AlCa2Sr (P4/mmm) by LDA -> E_form -0.1 eV per atom
HfO3Zn (R3c), +0.75% uniaxial strain along [1-100] by r2SCAN -> cell parameter a 5.309 Å, c 14.29 Å, density ρ 8.377 g/cm³, average nearest-neighbour interatomic distance 2.002 Å, shortest Zn–X distance (X in the first shell) 1.988 Å, longest center-to-vertex distance in the Zn coordination polyhedron 1.996 Å
Sc3In2YN6 (P2/m) by r2SCAN -> average of the 6 shortest interatomic distances from the Y site 2.330 Å
BeCdSSe (R3m) by PBEsol (remark: without LO-TO splitting) -> highest optical phonon frequency at Γ 519 cm^-1
AlNiRuSc (F-43m) by HSE06 -> Voigt-Reuss-Hill Poisson ratio ν_VRH 0.250, isotropic aggregate V_P 6.593 km/s, S-wave velocity of the polycrystalline material 3.805 km/s, Θ_D (elastic) 521.1 K
Al3Bi2Ga3P4 (Pmm2) by TASK (remark: doubtful) -> effective mass of electrons 0.21 m_0
CGeSi2 (Fmm2), -0.8% uniaxial strain along [001] by GFN1-xTB (tight binding) -> V/N 18 Å3/atom
Sc2SeP (R-3m) by LDA -> density of electronic states g(E) within roughly 0.2 eV on either side of the Fermi level 0.373 states/eV per atom, average band velocity magnitude at E_F 5.895 10⁵ m/s
PtS3SeSn (C2/m) by r2SCAN -> directionally averaged hole effective mass (harmonic mean) 0.780 m_0
Be3CdTe6Zn2 (P3m1) by r2SCAN -> directionally averaged hole effective mass (harmonic mean) 0.405 m_0
Be4Mg2S3Se3 (P3m1) by PBEsol+D3(BJ) -> directionally averaged hole effective mass (harmonic mean) 0.538 m_0
Cs4BiAsSb4 (Fmm2) by HSE06 -> effective mass of electrons 1.44 m_0
CaMgO2 (R-3m), -2.4% biaxial strain in the (0001) plane by r2SCAN -> lowest zone-center optical phonon frequency (negative if imaginary) 224.1 cm^-1, mean electronic dielectric constant ε_∞ 3.386, n_avg (long-wavelength limit, mean over directions) 1.840, birefringence n_∥ − n_⊥ relative to the optic axis 0.017
VSb2 (vanadium diantimonide) (I4/mcm) by PBEsol (remark: without LO-TO splitting) -> highest optical phonon frequency at Γ 240 cm^-1
Hg4MgSTe4 (I-4m2), -0.75% biaxial strain in the (001) plane by r2SCAN -> cell parameter a 4.534 Å, c 32.08 Å, density ρ 6.896 g/cm³, average nearest-neighbour interatomic distance 2.753 Å, shortest Te–X distance (X in the first shell) 2.785 Å, longest center-to-vertex distance in the Te coordination polyhedron 2.838 Å
Al2KLiSi2 (P4mm) by LDA -> E_form -0.1 eV per atom
BiGa3In3P5 (Cm) by HSEsol -> directionally averaged hole effective mass (harmonic mean) 0.144 m_0
CdI2-type platinum dioxide by rev-vdW-DF2 (remark: without LO-TO splitting) -> highest optical phonon frequency at Γ 554 cm^-1; vs measured: highest zone-centre phonon = 560 cm⁻¹ (α, Eg, highest of Raman-active modes only, Raman scattering)
Hg2MnZnS2Se2 (P1), +3% biaxial strain in the (001) plane, other dimensions held by LDA -> magnetic moment per atom 0.0 μB per atom
AgLiTi4 (P4/mmm) by r2SCAN -> V/N 18 Å3/atom
V2W (C2/m) by vdW-DF3-opt2 -> density of electronic states g(E) within roughly 0.2 eV on either side of the Fermi level 1.153 states/eV per atom
AuBaSbSr (F-43m) by LDA -> effective mass of electrons 0.12 m_0
AlBP2 (P-4m2) by PET-OMAD-S (machine-learned potential) -> average lattice thermal conductivity at 300 K 94.73 W/mK, lattice contribution to the thermal conductivity normal to the c axis at 300 K 102.6 W/mK, phonon thermal conductivity along the c-axis at 300 K 79.07 W/mK, direction-averaged lattice contribution to the thermal conductivity at 300 K with every element isotopically pure 96.12 W/mK
CdSe3TeZn3 (Pmm2), +2.4% uniaxial strain along [010] by PBEsol -> total energy per atom referenced to zero strain 2.825 meV/atom, axial stress under uniaxial loading (tensile positive) 1.494 GPa
ordered Cd0.8Mg0.2Se (R-3m) by mBEEF -> calculated E_g (direct) 0.630 eV
Cd4Hg2S3Se2Te (C2), at 4 GPa by DSH+SOC -> calculated E_g (direct) 1.358 eV
BeCu2I4 (I-42m) by MACE-MPA-0 (machine-learned potential) -> bulk elastic modulus 22 GPa
AlC2Ti2V (P3m1) by HSE06 (remark: doubtful: it includes the strain energy of another functional's geometry) -> E_form -0.8 eV per atom
AgSbSn (Pmc21) by TM -> density of electronic states g(E) within roughly 0.4 eV on either side of the Fermi level 0.406 states/eV per atom
Se5Sn3Te (R3), -1.5% biaxial strain in the (0001) plane by r2SCAN+rVV10 -> ε_zz (z normal to the (0001) plane) 1.398 %
Sr8RuIr3 (Pm-3m) by PET-OMat-S (machine-learned potential) -> E_form 0.1 eV per atom
γ′-Ni3Al (Pm-3m) by HSE06 -> density of electronic states g(E) within roughly 0.4 eV on either side of the Fermi level 0.234 states/eV per atom, spin polarization near E_F 1.48 %, highest spin moment of any atom 0.515 μ_B; vs measured: ordered moment = 0.075 μB (cubic Cu3Au type (L1_2), for Ni, magnetisation)